Simulation summary

Task: estimate the rVV10 result for Sn3PtS4Se2Te2 in P1.
Answer: lowest ω_opt(Γ) (< 0 if imaginary) 52.44 cm^-1

Task: estimate the LDA result for Pt5Au in P4/mmm (at 15 GPa).
Answer: DOS near E_F (about ±0.2 eV) 1.378 states/eV per atom

Task: estimate the WC result for intermetallic TiFeNiAl in No. 216 ((001)-plane biaxial strain: +4.5%).
Answer: total magnetic moment per atom 0.1 Bohr magnetons per atom

Task: estimate the HISS result for Nb2CrMn in Fm-3m (+1% uniaxial strain along [001]) (remark: without LO-TO splitting).
Answer: highest phonon wavenumber at q = 0 (without LO–TO splitting) 294 cm^-1

Q: What does TM give for Hf₂TaSe₃Te₃ in No. 156 ((0001)-plane biaxial strain: -1.5%)?
A: The DOS near E_F (about ±0.2 eV) is 0.429 states/eV per atom.

Q: What does optB88-vdW give for RhRu in Pm-3m?
A: The DOS near E_F (about ±0.2 eV) is 2.043 states/eV per atom, the Fermi-surface average of v_F is 3.068 10⁵ m/s, the spin polarization P close to the Fermi level is -19.12 % and the largest single-site spin moment (m_max) is 0.434 μB.

Q: What does r2SCAN+D3(BJ) give for Se in C2/m?
A: The lowest ω_opt(Γ) (< 0 if imaginary) is -48.53 cm^-1.

Q: What does HSE06 give for scandium copper tin sulfide (ScCuSnS₃) in No. 36?
A: The calculated band gap E_g is 2.0 eV.

Q: What does PET-OMAD-S+D3(BJ) (machine-learned potential) give for indium monosulfide (InS) in No. 166 ((0001)-plane biaxial strain: -1%) (remark: without LO-TO splitting)?
A: The highest phonon wavenumber at q = 0 (without LO–TO splitting) is 313 cm^-1.
Experiment gives unstrained InS (Pnnm) a highest zone-centre phonon of 317.6 cm⁻¹ (single crystal, 300 K, Raman scattering).

Task: estimate the HSE06 result for titanium vanadium molybdenum carbide (Ti₂VMoC₄) in No. 10.
Answer: calculated band gap E_g 0.0 eV

Q: What does HSE06 give for ordered Cd₀.₅Zn₀.₅Te in No. 26 (sheared by +1.5% between the [100] and [001] axes)?
A: The calculated E_g (direct) is 1.809 eV.

Task: estimate the PBEsol+SOC result for intermetallic IrNi₂Ag in No. 166.
Answer: DOS near E_F (about ±0.2 eV) 1.244 states/eV per atom

Task: estimate the LDA result for Mg₂Zn₂S₃Te in No. 156.
Answer: calculated band gap E_g 0.0 eV

Task: estimate the PBEsol result for intermetallic MgCo₅ in No. 189 (in the MgRh₅ lattice).
Answer: DOS near E_F (about ±0.2 eV) 1.448 states/eV per atom and spin polarization P close to the Fermi level -78.52 %

Task: estimate the SCAN result for NiGaSb in R-3m.
Answer: calculated band gap E_g 0.0 eV

Q: What does MACE-MPA-0 (machine-learned potential) give for SnGeMnTe₄ in No. 8?
A: The K_0 is 31 GPa.

Q: What does PBEsol give for CdPb2Se3 in P-3m1?
A: The K_0 is 59 GPa.

Q: What does TM give for WFe4 in I4/mmm?
A: The DOS near E_F (about ±0.2 eV) is 0.618 states/eV per atom, the spin polarization P close to the Fermi level is 21.41 % and the largest single-site spin moment (m_max) is 2.507 μB.

Q: What does PET-OMAD-S (machine-learned potential) give for intermetallic Pt₂Cu₅Ag in No. 139 (remark: doubtful: the cell and its end members may not have kept one structure)?
A: The ΔE_mix vs. Pm3̄m PtCu₃ and Pm3̄m PtAg₃ is 42.35 meV per atom.

Task: estimate the PBEsol result for Cd₂Zn₃S₂Te₃ in No. 160.
Answer: ΔH_f -0.5 eV atom⁻¹

Q: What does PET-MAD-S 1.6 (machine-learned potential) give for intermetallic BaMgAg₂Zn in No. 44?
A: The K_0 is 41 GPa.

Q: What does LDA give for CdLa2PbO6 in R3?
A: The volume per atom is 15 Å³ per atom.

Q: What does HSE12 give for BaLaZn2In2 in P-3m1?
A: The calculated band gap E_g is 0.0 eV.

Task: estimate the HSE06 result for intermetallic Zr₄Ag₄AlGa₃ in No. 44.
Answer: DOS near E_F (about ±0.4 eV) 0.489 states/eV per atom

Q: What does HSE06+D3(BJ) give for 1T-niobium ditelluride?
A: The volume per atom is 24 Å³ per atom.
In experiments on NbTe2 (C2/m), the volume is 26.20 Å³/atom (diffraction).

Task: estimate the LDA result for ordered PtGe₀.₅Si₀.₅ in No. 31 (in the Ni₂GeSi lattice).
Answer: DOS near E_F (about ±0.4 eV) 0.209 states/eV per atom

Q: What does MACE-MPA-0 (machine-learned potential) give for strontium palladium gold silicide (SrPdAuSi₂) in No. 119 (+2.4% axial strain in the [110] direction)?
A: The strain energy E_s is 2.133 meV per atom and the uniaxial normal stress (compression negative) is 1.424 GPa.

Task: estimate the LDA result for K₄SnGeSe₂Te₂ in No. 6.
Answer: ΔH_f -0.8 eV atom⁻¹

Q: What does r2SCAN give for Zr4Ta4AgAu3 in I4mm?
A: The ΔH_f is -0.3 eV atom⁻¹.

Q: What does r2SCAN+rVV10 give for Sn₃WS₆Se₂ in No. 156?
A: The ΔH_f is -0.5 eV atom⁻¹.

Q: What does HSE06 give for GeSc₂Se₄ in No. 160?
A: The calculated band gap E_g is 0.5 eV.

Task: estimate the r2SCAN result for CaB₂ZrO₆ in No. 167.
Answer: volume per atom 11 Å³ per atom